crystal & space group & case & method & remark & result & observed \\
\hline
alpha-cristobalite GeO2 & P41212 & (100) surface, 10.0 Å film & PBEsol+D3(BJ) & doubtful: it includes the strain energy of another functional's geometry & γ_surf 0.56 J/m² & - \\
tetragonal In₆La & P4/nbm, tetragonal & - & r2SCAN & - & calculated band gap 0.00 eV & - \\
α-AlCaF₅ & - & - & PBE & - & lattice constant a 8.819 Å; unit cell dimension b 6.413 Å; lattice constant c 7.448 Å & a = 8.712, b = 6.317, c = 7.349 Å (room-temperature structure refinement, on the paper's own axes) \\
cubic ordered Cs₀.₇₅Rb₀.₂₅H & Pm3̄m, cubic & - & optB88-vdW & - & formation energy -0.30 eV per atom & - \\
Rb2ClF & P4/mmm & - & PBEsol & - & ε_∞ (isotropic average) 2.238; direction-averaged n(0) 1.496; optical anisotropy Δn (n_e − n_o) -0.006 & - \\
Mg4Ag5Cd & P4/mmm & (110) surface, 4.8 Å film & PBE & - & mean nearest-neighbour (NN) spacing 2.840 Å; film thickness measured between the outermost atomic centers 2.730 Å; minimum distance between any two atoms 2.820 Å & - \\
orthorhombic Si₄VW(010) surface & Cmmm, orthorhombic & slab thickness = 11.7 Å & r2SCAN & - & mean nearest-neighbour (NN) spacing 2.515 Å; film thickness measured between the outermost atomic centers 10.16 Å; minimum distance between any two atoms 2.472 Å & - \\
Ga5N2PSbAs & Cm & - & PBE & - & formation energy -0.13 eV per atom & - \\
ZrTiSi2 & Pmc21 & neutral Zr vacancy, 32-atom cell, from the pure elements & optB86b-vdW & doubtful: it includes the strain energy of another functional's geometry & ΔE_f 3.51 eV & - \\
tetragonal ordered Mg₀.₅Zn₀.₅F₂(100) surface & P4̄2₁m, tetragonal & slab thickness = 4.7 Å & PBEsol & - & CBM depth below vacuum 3.56 eV & - \\
trigonal AgAs₂Co(112̄0) surface & P3̄m1, trigonal & slab thickness = 7.6 Å & PBE & - & vacuum work function 4.77 eV & - \\
HfTiGe2Si2 & F222 & - & LDA & doubtful: it includes the strain energy of another functional's geometry & formation energy -0.55 eV per atom & - \\